Computed values

crystal	space group	system	theory	remark	volume [Å³/atom]	experiment
Ga3AlSb3As	Cm, #8	-	GGA-PBEsol	-	27	-
ZrMoS3Te	P3m1, #156	-	vdW-DF2	-	25	-
magnesium metaniobate	C2/m, #12	-	MACE-MPA-0 (machine-learned potential)	doubtful: the cells may differ in a second way, such as a distortion that only some of them made, so their differences needn't come from the stated change	13	MgNb2O6 (Pbcn): volume = 11.31 Å³/atom (diffraction)
L12 TiIr3	Pm-3m	-1% biaxial strain in the (001) plane	SevenNet-0 (machine-learned potential)	-	14	unstrained TiIr3 (Pm-3m): volume = 14.36 Å³/atom (diffraction)